First-principles data

[r²SCAN] AlCo₆Ge (#123): shear modulus G = 95.7 GPa, elastic modulus = 247 GPa, Poisson's ratio = 0.29, mass per unit volume = 8.32 g cm⁻³, B = 196 GPa, universal anisotropy index A^U = 1.0
[r²SCAN] Ba2SrZn3 (P4/mmm): shear modulus G = 17.0 GPa, elastic modulus = 41.5 GPa, Poisson's ratio = 0.22, mass per unit volume = 4.80 g cm⁻³, B = 24.9 GPa, universal anisotropy index A^U = 0.16
[r²SCAN] Pt₂CaSi (#180): shear modulus G = 37.1 GPa, elastic modulus = 102 GPa, Poisson's ratio = 0.37, mass per unit volume = 9.86 g cm⁻³, B = 132 GPa, universal anisotropy index A^U = 0.93
[r²SCAN] Ru₃NiSc₄ (#123): shear modulus G = 63.9 GPa, elastic modulus = 167 GPa, Poisson's ratio = 0.30, mass per unit volume = 6.98 g cm⁻³, B = 142 GPa, universal anisotropy index A^U = 0.27
[r²SCAN] ReTl₂F₆ (#164): shear modulus G = 11.3 GPa, elastic modulus = 30.6 GPa, Poisson's ratio = 0.35, mass per unit volume = 7.87 g cm⁻³, B = 33.6 GPa, universal anisotropy index A^U = 0.22
[r²SCAN+rVV10] PdCs₂I₂Cl₄ (#139): shear modulus G = 10.8 GPa, elastic modulus = 27.5 GPa, Poisson's ratio = 0.27, mass per unit volume = 4.43 g cm⁻³, B = 19.9 GPa, universal anisotropy index A^U = 1.9
[r²SCAN] Zn₄Sr₃Si₂ (#12): shear modulus G = 29.8 GPa, elastic modulus = 74.1 GPa, Poisson's ratio = 0.24, mass per unit volume = 4.42 g cm⁻³, B = 45.0 GPa, universal anisotropy index A^U = 1.5
[r²SCAN] NiGd (#63): shear modulus G = 21.0 GPa, elastic modulus = 57.7 GPa, Poisson's ratio = 0.37, mass per unit volume = 8.81 g cm⁻³, B = 73.7 GPa, universal anisotropy index A^U = 0.58; vs experimental value: density 8705 kg/m³ (CrB type, polycrystal)
[r²SCAN+rVV10] As₂O₃ (diarsenic trioxide) (#5): shear modulus G = 8.4 GPa, elastic modulus = 22.0 GPa, Poisson's ratio = 0.31, mass per unit volume = 3.98 g cm⁻³, B = 17.0 GPa, universal anisotropy index A^U = 4.9; vs experimental value: As2O3 (P21/c): bulk modulus 21 GPa (synchrotron powder diffraction in helium to 30 GPa); As2O3 (amorphous): shear modulus 4.5 GPa, Young's modulus 11.9 GPa, Poisson's ratio 0.32, density 3.738 g/cm³ (298 K)
[r²SCAN] Cu₂Rh₃Y (#191): shear modulus G = 67.1 GPa, elastic modulus = 178 GPa, Poisson's ratio = 0.32, mass per unit volume = 9.18 g cm⁻³, B = 167 GPa, universal anisotropy index A^U = 0.06
[r²SCAN] CaCuAuGa2 (I-4m2): shear modulus G = 19.9 GPa, elastic modulus = 55.0 GPa, Poisson's ratio = 0.38, mass per unit volume = 7.70 g cm⁻³, B = 76.7 GPa, universal anisotropy index A^U = 0.54
[r²SCAN+rVV10] InAuTe₂ (#121): shear modulus G = 8.9 GPa, elastic modulus = 23.7 GPa, Poisson's ratio = 0.33, mass per unit volume = 7.06 g cm⁻³, B = 22.4 GPa, universal anisotropy index A^U = 7.4